Simulation summary

compound, symmetry, system, method, incompressibility [GPa], experimental value
CoAuCu₂Zn₄, "Pmmm, no. 47", -, SevenNet-l3i5 (machine-learned potential), 129, -
SrH₂, "Pnma, no. 62", fixed BaH₂ cell, MACE-MPA-0 (machine-learned potential), 20, "SrH2 (P63/mmc): bulk modulus = 42.4 GPa (extrapolated to zero pressure from above about 7 GPa, at room temperature, by x-ray diffraction under compression, on a powder)"
Cu, -, -, PBE, 139, bulk modulus = 142 GPa (isothermal)
B2 ScRh, Pm-3m, -, LDA, 167, -
GeBiGaTe₄, "P2, no. 3", -, PET-OMAD-S (machine-learned potential), 24, -
zinc-blende NbN, "F-43m, no. 216", -, PBEsol, 245, "NbN (hexagonal epsilon, P63/mmc): bulk modulus = 373 GPa (ceramic, 300 K, ultrasonic measurements)"
fluorite-type PtSn₂, -, -, MACE-MPA-0 (machine-learned potential), 84, -
cubic WO₃, -, -, PBE, 233, WO3 (P21/c): bulk modulus = 27 GPa
Au₂CuAl, "I-4m2, no. 119", -, PBEsol, 161, -
GaAl2BN4, P3m1, -, PET-OMAD-S (machine-learned potential), 213, -
Cd₂ZnTe₃, "Imm2, no. 44", -, LDA, 48, -
Ta₆Cr₇, "R-3m, no. 166", -, MACE-MPA-0 (machine-learned potential), 211, -
RbLiTa2O6, Fm-3m, at 2.5 GPa, PET-OMat-S (machine-learned potential), 200, -
RbSnBr3, Pm-3m, at 2 GPa, PET-OMat-S (machine-learned potential), 27, -
YScInN₃, "Cmcm, no. 63", -, PET-OMAD-S (machine-learned potential), 167, -
Y3NbO7, Cmmm, -, SevenNet-0 (machine-learned potential), 150, -
Bi2AlGaO6, R3, -, MACE-MPA-0 (machine-learned potential), 113, -
Mg₂CuCd, "Fm-3m, no. 225", -, SevenNet-0 (machine-learned potential), 62, -
Sc4GaB2N7, Cm, -, PET-OMat-S (machine-learned potential), 118, -
Hf₂VWMn₄, "R-3m, no. 166", -, PET-OMat-S (machine-learned potential), 192, -
SnGeC14, P-42m, -, GFN1-xTB (tight binding), 371, -
Eu₃CoO₄, "Pm-3m, no. 221", -, PBE, 108, -
rock-salt ScN, Fm-3m, -, PBE, 203, "bulk modulus = 221 GPa (powder, synchrotron XRD in a diamond anvil cell to 53.9 GPa)"
B2 ZnY, Pm-3m, -, PBE, 61, "bulk modulus = 64.2 GPa (single crystal, from single-crystal elastic constants)"
NaBiPI, "R3m, no. 160", -, PET-OMat-S (machine-learned potential), 29, -
CuInSn₂, "P-6m2, no. 187", -, MACE-MPA-0 (machine-learned potential), 48, -
PbHf₂SiO₈, "P2, no. 3", -, CHGNet 0.3.0 (machine-learned potential), 204, -
Cs₂PbSnCl₆, "P4/m, no. 83", -, PET-OMat-S+D3(BJ) (machine-learned potential), 23, -
TiTaW2, Cmm2, -, PET-OMat-S (machine-learned potential), 202, -
Al₃In₂N₅, "R-3m, no. 166", -, PBE, 208, -
TiV₃O₈, "Pmmm, no. 47", -, PET-OMat-S (machine-learned potential), 224, -
HfSiSe, "P4/nmm, no. 129", -, PBE, 109, -